Calculated properties

We ran r²SCAN on Ni2Si (C2/m) and found that its average volume per atom is 10.7 Å^3/atom. In the lab, Ni2Si (P63/mmc) shows a volume of 10.51 Å³/atom (diffraction).
We ran r²SCAN+rVV10 on Sr2RuO3Br (Pmc21) and found that its average volume per atom is 16.6 Å^3/atom.